When Zr3GeO8 [Pmm2] is calculated with rSCAN (remark: doubtful), the hole mass (harmonic mean over directions) is 2.144 m_e.
We ran DFT-LDA on TiWO5 [I4mm] and found that its lattice constant a is 5.103 Å, its lattice constant c is 9.188 Å, its density is 4.327 g/cm³, its shortest distance from Ti to its first shell of neighbours is 1.849 Å and its longest distance from Ti to its first shell of neighbours is 1.873 Å.
When NaCl-type RbH (-2% (001) biaxial strain) is calculated with HSE06 hybrid DFT, the calculated smallest direct gap is 3.899 eV. In the lab, unstrained RbH (Fm-3m) shows an optical gap of 4.91 eV (at an unstated temperature, by optical transmission).
When MgCd3Zn2S6 [P3m1] is calculated with r2SCAN meta-GGA, the calculated band gap is 1.9 eV.
When Fe4Co2PtNi [Amm2] is calculated with DFT (PBEsol), the density of states within about 0.2 eV of the Fermi level is 0.857 states/eV per atom, the spin polarisation near the Fermi level is -61.00 % and the largest spin moment on one atom is 2.713 μB.
We ran SevenNet-l3i5 (machine-learned potential) on MgZnSn2O6 [R3] and found that its elastic constant C44 is 41.70 GPa, its Poisson's ratio (Hill average) is 0.324, its longitudinal speed of sound in a polycrystal is 6.037 km/s, its transverse speed of sound in a polycrystal is 3.083 km/s and its elastic Debye temperature is 451.3 K.
When delta-WN [P-6m2] is calculated with MACE-MPA-0 (machine-learned potential), the volume is 10 Å³ per atom. When it is measured, the volume is 10.23 Å³/atom (diffraction).
We ran PBE0@PBE on InGaP2 [P3m1] (under uniaxial strain of +1.6% in the [0001] direction, other dimensions fixed) and found that its calculated smallest direct gap is 2.265 eV. In the lab, unstrained InGaP2 (alloy, F-43m) shows a band gap of 1.9 eV (295 K).
We ran DFT (PBEsol) on Pb3Ge5 [Cm] and found that its volume is 27 Å³ per atom.
We ran DFT (PBE) on AuIn4 [Ccce] and found that its volume is 26 Å³ per atom.
When a 2D sheet of GeSnI4 (+0.75% in-plane biaxial strain) is calculated with DFT (PBEsol), the calculated smallest direct gap is 2.307 eV.
When InGa3AlAs5 [R3m] is calculated with GFN1-xTB (tight binding) (remark: without LO-TO splitting), the highest zone-center phonon is 336 cm⁻¹.
We ran DFT (PBEsol) on Sr3Ge2As4 [P21/c] and found that its shortest distance from Sr to its first shell of neighbours is 3.094 Å and its longest distance from Sr to its first shell of neighbours is 3.657 Å.
When ThReB4 [Cmmm] is calculated with DFT (PBEsol), the density of states within about 0.4 eV of the Fermi level is 0.283 states/eV per atom.
We ran revPBE on Fe3Si [Pm-3n] and found that its density of states within about 0.2 eV of the Fermi level is 0.768 states/eV per atom, its spin polarisation near the Fermi level is -10.49 % and its largest spin moment on one atom is 2.236 μB. Measurements on Fe3Si (DO3 ordered, Fm-3m) find an ordered moment of 1.35 μB (for Fe, polarized neutron diffraction).
We ran PBEsol+D3 on LaInN2 [P4/mmm] (at 3 GPa) and found that its density of states within about 0.2 eV of the Fermi level is 0.313 states/eV per atom and its mean Fermi velocity is 3.149 10⁵ m/s.
When PtSn [Pm-3m] is calculated with SevenNet-l3i5 (machine-learned potential), the longitudinal speed of sound in a polycrystal is 2.959 km/s, the transverse speed of sound in a polycrystal is 0.304 km/s and the elastic Debye temperature is 38.63 K.
When NiO [R-3m] (+3% biaxial strain in the (0001) plane) is calculated with DFT (PBEsol), the strain normal to the (0001) plane is -3.803 %.
When Al2NP [P3m1] (-1.5% (10-10) biaxial strain) is calculated with MACE-MPA-0 (machine-learned potential), the energy relative to the unstrained cell is 4.722 meV/atom and the mean in-plane stress, positive in tension is -3.333 GPa.
We ran SCAN on W3NbSe2Te6 [Pm] (remark: doubtful: it includes the strain energy of another functional's geometry) and found that its formation energy is -0.3 eV per atom.
When graphite (C) [P63/mmc] is calculated with rev-vdW-DF2, the lowest optical phonon at the zone centre (negative if imaginary) is 46.46 cm⁻¹.
We ran r2SCAN meta-GGA on Mn5B2Si [I4/mcm] and found that its magnetic moment is 1.2 μB per atom. As measured, it has a saturation moment per atom of 0.7664 μB (polycrystal, 5 K, SQUID magnetometry).
When Ba3CaP2O [P4/mmm] is calculated with DFT (PBE), the formation energy is -1.3 eV per atom.
When InGa7Se7S [P3m1] (+1.5% [1-100]/[0001] shear strain) is calculated with PBE+D3(BJ), the electron effective mass is 0.12 electron masses.
We ran PET-OMat-S (machine-learned potential) on Cd3ZnPbSeTe4 [C222] and found that its volume is 36 Å³ per atom.
We ran HSE06@PBE on monoclinic NaOH and found that its calculated band gap is 4.6 eV.
We ran DFT (PBE) on InGa3N4 [Cm] and found that its lattice constant a is 12.20 Å, its lattice constant b is 3.304 Å, its lattice constant c is 5.744 Å, its density is 6.163 g/cm³, its mean distance to the nearest neighbour is 1.990 Å and its β of the conventional cell is 117.8 °.
When CsZrCl3 [P63/mmc] is calculated with PET-OMat-S (machine-learned potential) (remark: without LO-TO splitting), the highest zone-center phonon is 260 cm⁻¹.
When BiVO3 [P4mm] is calculated with DFT-LDA, the magnetic moment is 0.4 μB per atom.
When palmierite-type Ba3Nb2O8 (+1.8% [0001]/[1-100] shear strain) is calculated with PET-OMAD-S (machine-learned potential), the energy relative to the unstrained cell is 0.357 meV/atom and the shear stress is 0.365 GPa.
When VNbS4 [Pmma] is calculated with DFT (PBE), the bulk modulus is 32 GPa.
When WMo2VS8 [Imm2] (+2.25% [001]/[010] shear strain) is calculated with DFT (PBE), the density of states within about 0.4 eV of the Fermi level is 0.230 states/eV per atom.